CaIn3Pd4 [Im-3m] was studied in r²SCAN, where its D$_{calc}$ equals 9.222 g/cc, its mean distance to the closest neighbouring atom equals 2.872 Å, its lattice constant a equals 6.633 Å, its mean nearest-neighbour (NN) distance of calcium for a coordination number of 8 equals 2.872 Å and its mean nearest-neighbour (NN) distance of indium for a coordination number of 8 equals 2.872 Å.

Ta$_4$Nb$_4$CoRu [Cmmm, #65] was studied in r²SCAN, where its D$_{calc}$ equals 12.40 g/cc, its mean distance to the closest neighbouring atom equals 2.764 Å, its lattice constant a equals 4.556 Å, its b equals 16.21 Å, its unit-cell parameter c equals 4.554 Å and its mean nearest-neighbour (NN) distance of ruthenium for a coordination number of 8 equals 2.746 Å.

KRbAl$_2$O$_4$ [I$\bar{4}$, #82] was studied in r²SCAN, where its D$_{calc}$ equals 3.368 g/cc, its mean distance to the closest neighbouring atom equals 2.032 Å, its lattice constant a equals 5.540 Å, its unit-cell parameter c equals 7.792 Å, its mean nearest-neighbour (NN) distance of rubidium for a coordination number of 4 equals 2.863 Å and its mean nearest-neighbour (NN) distance of potassium for a coordination number of 4 equals 2.849 Å.

Within r²SCAN, NaBeAs [P6$_3$/mmc, #194] is found to have a D$_{calc}$ of 3.171 g/cc, a mean distance to the closest neighbouring atom of 2.511 Å, a lattice constant a of 3.814 Å, a unit-cell parameter c of 8.888 Å and an average nearest-neighbor distance at the 14-coordinate Na site of 3.226 Å. Measurements on NaBeAs (P63/mmc) find a density of 3.16 g/cm³ (Ni2In type, directly measured density) and a = 3.82, c = 8.948 Å (single crystal, powder and single-crystal diffraction).